First-principles data

Mg₂YTaO₆ (R3, no. 146)
functional: PBEsol
cell volume per atom: 11.6 Å³/atom

ordered InP₀.₅As₀.₅ (P6̄m2, no. 187)
functional: GFN1-xTB (tight binding)
remark: doubtful: it relaxed to a cell whose proportions differ from the given one's by over 8%
cell volume per atom: 19.9 Å³/atom

La₂Ir₃CuGa₄ (P4̄m2, no. 115), -1% isotropic strain within the (110) plane
functional: PET-OMAD-S (machine-learned potential)
cell volume per atom: 18.4 Å³/atom

LuOI (P4/nmm)
functional: LDA+U
cell volume per atom: 21.3 Å³/atom
experiment: volume = 22.80 Å³/atom (293 K, diffraction)